compound  case  theory  computed band gap [eV]  lab value
wurtz-stannite AgCd2GaS4  r2SCAN-optimized structure  LAK  1.96  band gap 2.15 eV (300 K)
vacancy-ordered double perovskite Cs2SnI6  -  revPBE  0.63  -